Calculated properties

Task: estimate the HSE result for orthorhombic Nb$_{2}$InB$_{2}$ (Cmmm).
Answer: atomic volume 13.7 Å³/atom

Task: estimate the r²SCAN result for rhombohedral BaRhAg$_{2}$ (R-3m).
Answer: ρ$_{calc}$ 7.472 g/cc, average nearest-neighbor distance 2.836 Å, lattice parameter a 4.626 Å, unit-cell parameter c 16.40 Å and ⟨d$_{NN}$⟩ (Ag site, 6-fold coordination) 2.773 Å

Q: What does DD-RSH-CAM give for MgCd2S3 (Immm)?
A: The calculated VBM–CBM gap is 2.06 eV.

Task: estimate the PET-MAD-S 1.6 (machine-learned potential) result for tetragonal CsCdP (P4/nmm).
Answer: lowest zone-centre optic mode frequency (negative when imaginary) 60.29 cm-1

Q: What does r²SCAN give for orthorhombic In$_{3}$Al$_{2}$P$_{4}$Sb (Imm2) (-0.8% uniaxial strain along [100]) (remark: without LO-TO splitting)?
A: The highest phonon wavenumber at q = 0 (without LO–TO splitting) is 414 cm-1.

Experimentally, unstrained ZnSe (F-43m) has a volume of 22.76 Å³/atom (diffraction).
Task: estimate the r²SCAN result for zinc blende ZnSe (+3% uniaxial strain along [001]).
Answer: atomic volume 22.9 Å³/atom

Q: What does HSE give for cubic CoAl$_{2}$ (Fm-3m)?
A: The c$_{44}$ is 46.90 GPa, the ν$_{H}$ is 0.323, the aggregate compressional wave velocity V$_{P}$ is 6.777 km/s, the isotropic aggregate V$_{S}$ is 3.467 km/s and the Debye temperature from elastic wave velocities is 473.5 K.

Q: What does r²SCAN give for rhombohedral K$_{2}$Na$_{2}$HgAs$_{2}$ (R-3m)?
A: The atomic volume is 33.4 Å³/atom.

Q: What does GGA-PBEsol give for La4LuSc3O12 (P-1)?
A: The highest Gamma-point phonon wavenumber of the calculated cell is 654.7 cm-1 and the ΔE$_{mix}$ vs. Pnma LaLuO$_{3}$ and Pnma LaScO$_{3}$ is 6.072 meV atom⁻¹.

Q: What does GGA-PBEsol give for tetragonal Au$_{5}$InGe (P4/mmm)?
A: The DOS within ~0.2 eV of E$_{F}$ is 0.333 states/eV per atom.

Q: What does GGA-PBEsol give for cubic NaCdIrH$_{6}$ (F-43m)?
A: The electron effective mass is 0.55 m_0.

Q: What does HSE give for cubic TiPdGe (F-43m) (+0.75% biaxial strain in the (110) plane)?
A: The calculated VBM–CBM gap is 0.93 eV.

Q: What does r²SCAN give for Al3GaP2As2 (Amm2) (+0.8% uniaxial strain along [100])?
A: The lowest zone-centre optic mode frequency (negative when imaginary) is 82.10 cm-1, the average high-frequency dielectric constant is 8.386 and the mean long-wavelength refractive index is 2.896.

Task: estimate the GGA-PBEsol result for Ti4Si3GeS4 (I-42m).
Answer: formation energy -1.08 eV/atom

Task: estimate the HSE result for Ga4Al3N5P2 (Cm).
Answer: calculated VBM–CBM gap 0.37 eV

Q: What does HISS give for tetragonal SrRuIrAs$_{2}$ (I-4m2)?
A: The DOS within ~0.2 eV of E$_{F}$ is 0.264 states/eV per atom.

Task: estimate the GGA-PBEsol result for monoclinic CsSnF$_{2}$Br (Cm).
Answer: lattice parameter a 7.022 Å, cell length b 7.132 Å, unit-cell parameter c 6.022 Å, ρ$_{calc}$ 4.130 g/cc, average nearest-neighbor distance 2.410 Å and conventional unit cell angle β 99.86 degrees

Q: What does optB86b-vdW give for rhombohedral CsYIn$_{2}$I$_{6}$ (R3) (remark: doubtful: it includes the strain energy of another functional's geometry)?
A: The formation energy is -1.35 eV/atom.

Q: What does GGA-PBEsol give for orthorhombic Ca$_{2}$SbF (Pmmn) (remark: without LO-TO splitting)?
A: The highest phonon wavenumber at q = 0 (without LO–TO splitting) is 274 cm-1.

Task: estimate the GGA-PBEsol result for monoclinic KNa$_{3}$SiCN$_{4}$ (Cm) (remark: doubtful: the cell and its end members may not have kept one structure).
Answer: ΔE$_{mix}$ vs. C2/m K$_{4}$SiCN$_{4}$ and C2/m Na$_{4}$SiCN$_{4}$ 19.00 meV atom⁻¹

As measured, unstrained YC2 (I4/mmm) has a volume of 13.95 Å³/atom (diffraction).
Q: What does GGA-PBEsol give for tetragonal YC$_{2}$ (I4/mmm) (+1% biaxial strain in the (001) plane)?
A: The atomic volume is 13.7 Å³/atom.

Q: What does GGA-PBEsol give for trigonal In$_{6}$As$_{5}$N (P31m) (+0.5% biaxial strain in the (10-10) plane)?
A: The atomic volume is 25.7 Å³/atom.

Task: estimate the GGA-PBEsol result for cubic Ca$_{3}$GeO$_{5}$ (P-43m).
Answer: calculated VBM–CBM gap 2.54 eV

Task: estimate the GGA-PBEsol result for rhombohedral CsK$_{2}$InCl$_{6}$ (R-3).
Answer: average high-frequency dielectric constant 2.567, mean long-wavelength refractive index 1.602 and extraordinary minus ordinary refractive index 0.011